compound	symmetry	case	theory	remark	result	observed
HfZrSe4	P2/c	-	r²SCAN+D3(BJ)	-	calculated direct gap E_g,dir 0.889 eV	-
beta-trisilicon tetranitride	-	-	LDA	-	volume per atom 10.3 Å³ per atom	volume 10.40 Å³/atom (295 K, diffraction)
Li2MnCoAs2	P-4m2	-	PET-OMat-S (machine-learned potential)	-	E_f -0.50 eV per atom	-
Tl8SeS4Te3	Cmm2	neutral Se-on-Te antisite (site 2 of 2), 32-atom cell	LDA	-	calculated occupied-unoccupied gap 0.000 eV	-
indium monophosphide	-	neutral phosphorus vacancy (V(P)), supercell size: 32 atoms	r2SCAN	doubtful	total spin moment m_s of the cell 0.332 Bohr magnetons; largest local magnetic moment (spin contribution) 0.024 Bohr magnetons	-
In2AlGaO6	R3	-	PBEsol	-	hole effective mass m_h* harmonically averaged over directions 1.664 m₀; Voigt–Reuss–Hill shear modulus 86.65 GPa; E_VRH 223.8 GPa; highest Γ-point phonon frequency of the simulation cell 652.3 cm⁻¹; formation energy referenced to the R3c phases of InAlO3 and InGaO3 3.814 meV per atom; isotropic Poisson ratio (VRH) 0.291	-
ZnPS3	C2/m	-	PBE+D3(BJ)	-	effective mass of electrons 0.29 m₀	-
NaCaHSiO4	P21	-	PBEsol	-	volume per atom 11.6 Å³ per atom	volume 11.62 Å³/atom (diffraction)
WMoTe4	Pmma	-	LDA	-	volume per atom 24.4 Å³ per atom	-
BaSeS3	P21/m	(0 0 1) face, t_film = 13.6 Å	RPBE	-	calculated E_gap 1.20 eV	-
ScInN2	P4/mmm	(110) surface, 6.8 Å film	PBEsol	-	surface formation energy 1.07 J/m²	-
B27 titanium monosilicide	-	(1 0 0) face, t_film = 6.5 Å	r2SCAN	-	CBM depth below vacuum 2.91 eV	-
Sc2Ge2Te5	P-3m1	Ga substituting for Ge, 1 in 8	LDA	-	calculated largest E_g near the Fermi energy 0.344 eV; calculated occupied-unoccupied gap 0.000 eV	-
PtNiGeSi	Pmn21	(1 0 0) face, t_film = 8.7 Å	PBE	-	vacuum work function 4.78 eV	-
Li2AgSn2	I41/amd	(0 0 1) face, t_film = 5.0 Å	PBEsol	-	vacuum work function 3.40 eV	-
BiVC2	P3m1	2D slab, 2-layer slab	vdW-DF-C09	doubtful	vacuum work function 4.31 eV	-
SnGe3HfSiN8	Pm	-	PET-MAD-S 1.6 (machine-learned potential)	-	Voigt–Reuss–Hill shear modulus 47.56 GPa; E_VRH 128.1 GPa; highest Γ-point phonon frequency of the simulation cell 980.3 cm⁻¹; formation energy referenced to the Pm phases of SnGe3Si2N8 and SnGe3Hf2N8 31.39 meV per atom; isotropic Poisson ratio (VRH) 0.346; speed of sound (longitudinal, polycrystalline) 5.892 km/s	-
rock-salt VC	Fm-3m	(001) surface, 18.5 Å film	r2SCAN	-	N(E) within ~0.2 eV of E_F 0.517 states/eV per atom	-
ε-Hf3N2	-	neutral nitrogen self-interstitial (N(i)), 35-atom host supercell, N-rich regime	PET-OMat-S (machine-learned potential)	-	formation energy E_f -3.47 eV	-
Si3Ge3N8	R-3m	-	PET-OMAD-S (machine-learned potential)	-	E_f -0.69 eV per atom	-
nickel trialuminide	Cmmm	cadmium replacing aluminum (Cd(Al)) (next to 10 Al and 2 Ni), 1 out of 24	PBEsol	-	a-axis lattice constant 5.218 angstrom; cell parameter along the b axis 7.540 angstrom; lattice parameter c 2.861 angstrom; mean dopant-site bond length (CN = 12) 2.768 angstrom; per-atom volume change ΔV/V_0 1.325 %	-
LuS	-	(001) film, about 11 Å thick, with Sc for the outermost Lu	PBEsol	-	vacuum work function 2.88 eV	-
Sb4SeTe5	C2/m	-	PBE+D3(BJ)	doubtful: the gap is so narrow that the bands may be crossed or inverted	calculated direct gap E_g,dir 0.035 eV	-
hexagonal pentatantalum trisilicide	P63/mcm	molybdenum replacing tantalum (Mo(Ta)) (8-fold site), 1 out of 20	RPBE	-	N(E) within ~0.4 eV of E_F 0.610 states/eV per atom	-